Computed values

Crystal & Space group & expt. & Functional & Cell volume per atom [Å3/atom] \\
\hline
karrooite (MgTi2O5) & Cmcm & volume 11.37 Å³/atom (diffraction) & HSE06 & 11.3 \\